crystal	space group	system	method	remark	result	observed
HfCuGeO	P4/nmm	spin-restricted	HSE06	-	volumetric mass density 9.59 g/cm³	-
PbCu2O4	I41/a	-	a test of r2SCAN's magnetic order (no splitting calculated)	-	mean altermagnetic spin-splitting energy calculated with the HSE06 hybrid functional 0.000 eV	-
NaPbO(BO3)	Pnma	-	r2SCAN	-	cell volume per atom 13.0 Å3/atom	-
wolframite-type MnReO4	P2/c	-	r2SCAN+rVV10	the magnetic order is undecided	total magnetic moment per atom 0.67 μ_B/atom	-
SrLu2O4	Cmcm	-	r2SCANh	-	cell volume per atom 14.0 Å3/atom	-
Ag2MnF6	P-3m1	-	r2SCAN	-	ΔEf -2.06 eV per atom	-
InAl4P5	I-4	-	r2SCAN	-	volumetric mass density 2.92 g/cm³; energy relative to competing phases 2 meV/atom; cohesive energy 4.04 eV per atom	-
AlHAsO4(OH)	Cc	-	r2SCAN+rVV10	-	volumetric mass density 3.58 g/cm³; cohesive energy 4.70 eV per atom	-
NaMnO4	C2/m	-	PBE	-	calculated band-gap energy 2.14 eV	-
RbNi(SeH)Se	P21/m	-	r2SCAN	-	ion-clamped dielectric constant (r²SCAN) 5.66	-
KGaS2	I-42d	-	r2SCAN	-	ΔEf -1.19 eV per atom	-
Hg3SbF6	P-31m	-	r2SCAN+rVV10	-	total magnetic moment per atom 0.00 μ_B/atom	-
Ba4Pa2O9	P63/mmc	-	r2SCAN	-	cell volume per atom 20.3 Å3/atom	-
La2MgGa2	P4/mbm	-	r2SCAN	-	total magnetic moment per atom 0.00 μ_B/atom	-
La2Au2Pb	P4/mbm	-	PBE	-	total magnetic moment per atom 0.00 μ_B/atom	-
SrCaRhH5	P4/nmm	-	HSE06	-	calculated band-gap energy 1.22 eV	-
CuHg2AsSe4	Cm	-	r2SCAN+rVV10	-	ΔEf -0.18 eV per atom	-
H3POCl2	P1	-	r2SCAN+D4	-	volumetric mass density 1.76 g/cm³	-
CsCoF6	C2/m	-	r2SCAN+U	-	maximum local moment m_max 1.57 Bohr magnetons; μ0M 0.00 T; ferromagnetic stabilization energy relative to the lowest competing magnetic order -1 meV per magnetic atom	-
Ac2NiVO6	C2/m	-	r2SCAN	the magnetic order is undecided	maximum local moment m_max 1.62 Bohr magnetons; μ0M 0.28 T; ferromagnetic stabilization energy relative to the lowest competing magnetic order 1 meV per magnetic atom	-
CsOs2O6	Fd-3m	-	PBE	-	cell volume per atom 14.9 Å3/atom	-
Mn2SiO4	Fd-3m	-	PBE	-	volumetric mass density 4.52 g/cm³; energy relative to competing phases 118 meV/atom; cohesive energy 5.43 eV per atom	Mn2SiO4 (tephroite (olivine type), Pnma): density 4.1545 g/cm³ (298 K, X-ray density, X-ray diffraction)
Na3AlH4I2	Cmcm	-	PBE	-	total magnetic moment per atom 0.00 μ_B/atom	-
KCa2Pt2	I4/mmm	-	r2SCAN	-	total magnetic moment per atom 0.00 μ_B/atom	-
LiCl·6H2O	R-3	-	r2SCAN+D3	-	calculated band-gap energy 5.43 eV	-
BaCuScS3	P21/m	-	HSEsol	-	calculated smallest direct gap 1.40 eV; volumetric mass density 4.39 g/cm³; energy relative to competing phases 28 meV/atom	BaCuScS3 (Cmcm): band gap 2.06 eV (powder, diffuse reflection spectroscopy)
B1 CsCl	-	-	optB86b-vdW	-	ΔEf -2.18 eV per atom	CsCl (Pm-3m): formation enthalpy -442.8 kJ/mol (298 K)
K3SbSe4	R3c	-	PBE	-	total magnetic moment per atom 0.00 μ_B/atom	-
RbTl5O3	P31m	-	r2SCAN+rVV10	-	cell volume per atom 23.5 Å3/atom	-
TmMg5Tl3	I4mm	-	r2SCAN	-	ΔEf -0.10 eV per atom	-
CsVF3	P63/mmc	-	PBE+U	-	ΔEf -3.02 eV per atom	-
TlPb4SbO6	Cmm2	-	r2SCAN+rVV10	-	cell volume per atom 19.6 Å3/atom	-